Computed values

CaPd2Ge2 (No. 129) by r2SCAN meta-GGA => free-carrier plasma frequency 5.31 eV, root-mean-square Fermi velocity 6.82 ×10⁵ m/s, figure of merit ρ0λ 12.2 ×10⁻¹⁶ Ω m², min. plasma freq. 3.46 eV, maximum plasma energy ħω_p 6.03 eV, ρ × λ (best axis) 9.19 ×10⁻¹⁶ Ω m²
FeCoP2 (Pmn21) by r2SCAN meta-GGA => average volume per atom 11.2 Å3/atom
Pb2HgF6 (No. 71) by r2SCAN meta-GGA => stiffness coefficient c44 9.0 GPa, stiffness coefficient c55 25.4 GPa, stiffness coefficient c66 11.4 GPa
CsYP4O12 (No. 14) by r2SCAN meta-GGA => B/G 1.61, longitudinal elastic wave velocity (vl) 5.67 km s⁻¹, transverse sound velocity 3.30 km s⁻¹, average acoustic velocity 3.67 km s⁻¹, ΘD 457 K, amorphous limit of the lattice thermal conductivity 1.2 W m⁻¹ K⁻¹
Na2Zn2O3 (P21/c) by HSE06 hybrid DFT => calculated lowest direct bandgap 2.72 eV, calculated energy gap including spin-orbit interaction 2.72 eV
BiAuF8 (P21/m) by r2SCAN+rVV10 shifted to the HSE06 gap => refractive index n (λ → ∞) 1.96, high-frequency dielectric constant ε∞ 3.85, refractive index at 589 nm 2.11, birefringence Δn at long wavelengths 0.157, birefringence (λ = 589 nm) 0.305, lowest photon energy with direct absorption coefficient α_dir ≥ 1 μm⁻¹ 2.70 eV
CsRbGeI4 (No. 107) by r2SCAN+rVV10 => mean Bader charge on cesium atoms 0.83 e, mean Bader charge on rubidium atoms 0.86 e, mean Bader charge on germanium atoms 0.74 e, mean Bader charge on iodine atoms -0.61 e
Ti3Ni2Au (No. 164) by r2SCAN meta-GGA => heat of formation -0.39 eV/atom
Ca3SnSe4 (No. 65) by r2SCAN+rVV10 => NN Ca–Se separation 2.94 angstrom, NN Sn–Se separation 3.00 angstrom
Na3SmMn3O3(AsO4)3 (No. 176) by r2SCAN+U => average volume per atom 12.8 Å3/atom; vs expt.: volume = 12.80 Å³/atom (293 K, diffraction)
RhPdZnIn (F-43m) by r2SCAN meta-GGA => mean Rh Bader volume 17.8 Å3, mean Pd Bader volume 17.1 Å3, mean Zn Bader volume 11.7 Å3, mean In Bader volume 14.5 Å3
Sr2ScO4 (No. 139) by r2SCAN meta-GGA => electronic DOS at the Fermi energy 0.59 per eV per atom
KFeHfS3 (No. 11) by r2SCAN meta-GGA => occupied S 3p band centre relative to the VBM -3.86 eV
CaCoGe2 (No. 63) by r2SCAN meta-GGA => heat of formation -0.39 eV/atom
LaPt3B (No. 99) by r2SCAN meta-GGA => reflection dip wavelength λ_dip 520 nm, minimum reflectance of the dip 50 %
Ca2Mg3Sn4 (No. 64) by r2SCAN meta-GGA => hyperbolic bandwidth 0.00 eV, mean imaginary dielectric constant ε₂ due to interband transitions at wavelengths of 800 to 2500 nm 45
Ca2Rh2In3Sn (No. 8) by r2SCAN meta-GGA => absorptive part of the interband relative permittivity at 0.5 eV 43, absorptive part of the interband relative permittivity at 0.75 eV 33, absorptive part of the interband relative permittivity at 1 eV 26, absorptive part of the interband relative permittivity at 1.25 eV 25, absorptive part of the interband relative permittivity at 1.5 eV 15, absorptive part of the interband relative permittivity at 2 eV 11
Zn4AsNI2 (No. 82) by r2SCAN meta-GGA => per-atom electron population of the occupied N(2p) states 4.9, occupied N 2p band centre relative to the VBM -2.94 eV, per-atom electron population of the occupied I(5p) states 5.6, occupied I 5p band centre relative to the VBM -2.42 eV
BaMg7Ag5 (Imm2) by r2SCAN meta-GGA => per-atom electron population of the occupied Ba(5p) states 6.0, centre of gravity of the occupied Ba 5p states with respect to the Fermi energy -13.71 eV, per-atom electron population of the occupied Ag(4d) states 9.9, centre of gravity of the occupied Ag 4d states with respect to the Fermi energy -5.09 eV
Sc5AgIn4 (No. 123) by r2SCAN meta-GGA => net spin moment 0.01 Bohr magnetons per atom
c-boron nitride by r2SCAN+SOC => valence-band split-off energy 0.021 eV, SOC-induced valence-band spin splitting 0.00 meV, conduction-band spin splitting 0.00 meV
PtGe2 (P21/c) by r2SCAN meta-GGA => L* value 73, a* value 3, colour coordinate b* -1, CIELAB chroma C* 3
NbPd4Au3 (No. 139) by r2SCAN meta-GGA => L* value 86, a* value -1, colour coordinate b* 5, CIELAB chroma C* 5
LaFeN3 (P-1) by r2SCAN meta-GGA => average volume per atom 13.2 Å3/atom